Computed values

* ZrTe₂ (zirconium ditelluride) (P3̄m1): PET-OMat-S (machine-learned potential) (remark: doubtful: it includes the strain energy of another functional's geometry) formation enthalpy -0.87 eV atom⁻¹ [measured: formation enthalpy -294.1 kJ/mol (powder, 298.15 K, fluorine combustion calorimetry)]
* SnSi₃ (Fmm2): GGA-PBEsol (remark: doubtful: it includes the strain energy of another functional's geometry) formation enthalpy 0.19 eV atom⁻¹
* Ta2Te3S (P3m1): LDA (remark: doubtful: it includes the strain energy of another functional's geometry) formation enthalpy -0.50 eV atom⁻¹
* LuInO3 (C2/m): MACE-MPA-0 (machine-learned potential) formation enthalpy -2.71 eV atom⁻¹
* BaSr2Zr2SnO9 (Cmmm): PW91 (remark: doubtful: it includes the strain energy of another functional's geometry) formation enthalpy -3.02 eV atom⁻¹
* Sb₂Se₃ (antimony selenide) (Pnma): PET-MAD-S 1.6+D3(BJ) (machine-learned potential) formation enthalpy -0.29 eV atom⁻¹ [measured: formation enthalpy -128.7 kJ/mol (298.15 K, weighted average of two determinations, calorimetry)]
* WSSe (Cm), 2D form, 1 ML: LDA (remark: doubtful: it includes the strain energy of another functional's geometry) formation enthalpy -0.75 eV atom⁻¹
* Sn₃Si₂GeO₁₂ (P1): MACE-MPA-0 (machine-learned potential) formation enthalpy -2.02 eV atom⁻¹
* K₂MgZnF₆ (Fm3̄m): LDA formation enthalpy -3.11 eV atom⁻¹
* Hf₃ZrS₅Se₃ (Pm), 2D form, 1 ML: PET-MAD-S 1.6+D3(BJ) (machine-learned potential) formation enthalpy -1.68 eV atom⁻¹
* Hf₅ZrGa₂N₂ (Cm): GGA-PBEsol formation enthalpy -1.16 eV atom⁻¹
* Mg3Cd2Be2ZnS8 (P2): GGA-PBE (remark: doubtful: it includes the strain energy of another functional's geometry) formation enthalpy -1.03 eV atom⁻¹
* GeSiN₂O (P2₁): GGA-PBEsol formation enthalpy -1.14 eV atom⁻¹
* TiPtSe₂STe, 2D form: GGA-PBEsol formation enthalpy -0.69 eV atom⁻¹
* GeSb₂S₂Te₂ (R3m), 2D form, 1 ML: rSCAN (remark: doubtful: it includes the strain energy of another functional's geometry) formation enthalpy -0.13 eV atom⁻¹
* Ta₂WS₆ (Cm): PET-MAD-S 1.6 (machine-learned potential) (remark: doubtful: it includes the strain energy of another functional's geometry) formation enthalpy -1.12 eV atom⁻¹
* Ta2NbGe6 (C222): r²SCAN (remark: doubtful: it includes the strain energy of another functional's geometry) formation enthalpy -0.23 eV atom⁻¹
* MgZn3Si4N8 (P1): optB88-vdW (remark: doubtful: it includes the strain energy of another functional's geometry) formation enthalpy -1.06 eV atom⁻¹
* Fe₃Ni₂ (C2/m): GGA-PBEsol formation enthalpy 0.03 eV atom⁻¹
* Mg₃As₂P₄ (P4̄3m): GGA-PBEsol (remark: doubtful: it includes the strain energy of another functional's geometry) formation enthalpy -0.07 eV atom⁻¹
* HfSn₃Se₃S₅ (Cm): PBE+D3(BJ) formation enthalpy -0.72 eV atom⁻¹
* Hf₂MoWFe₈ (P3m1): PET-OMat-S (machine-learned potential) formation enthalpy -0.12 eV atom⁻¹
* In3Al2GaN6 (P31m): AM05 (remark: doubtful: it includes the strain energy of another functional's geometry) formation enthalpy -0.53 eV atom⁻¹
* ScInN2 (R-3m): GGA-PBEsol formation enthalpy -0.95 eV atom⁻¹
* Hf2ZrSTe5 (Cm): r²SCAN+rVV10 (remark: doubtful: it includes the strain energy of another functional's geometry) formation enthalpy -1.14 eV atom⁻¹
* RuPtPd₄Bi₆ (R3̄): PET-OMat-S (machine-learned potential) formation enthalpy -0.16 eV atom⁻¹
* SiP₂O₇ (silicon pyrophosphate) (P2₁/c): MACE-MPA-0 (machine-learned potential) formation enthalpy -2.40 eV atom⁻¹
* ScInAlGaN₄ (Imma): PET-MAD-S 1.6 (machine-learned potential) formation enthalpy -0.88 eV atom⁻¹
* Ga4Se3Te3 (Cm): SevenNet-0 (machine-learned potential) (remark: doubtful: it includes the strain energy of another functional's geometry) formation enthalpy -0.25 eV atom⁻¹
* ZrWGe₂Si₂ (Amm2): GGA-PBE formation enthalpy -0.21 eV atom⁻¹
* Cs₂PbSnI₆ (P4/mmm): GGA-PBE formation enthalpy -1.11 eV atom⁻¹
* InAlGa₂O₆ (R3): PBE+D3 (remark: doubtful: it includes the strain energy of another functional's geometry) formation enthalpy -2.18 eV atom⁻¹